Calculated properties

PBE+D3(BJ) run on GaAlSb2 (P3m1), +2% biaxial strain in the (11-20) plane, other dimensions held finished: calculated band gap = 0.0 eV
LDA run on ordered Ge0.25Si0.75 (P3m1), +1% equibiaxial strain in (10-10) finished: calculated band gap = 0.1 eV
HSE06@PBE run on HgO (P3221) finished: calculated band gap = 2.2 eV [expt.: HgO (Pnma): band gap 2.19 eV (powder, photoconductivity)]
LDA run on Zn6S2SeTe3 (Cm) finished: calculated band gap = 1.0 eV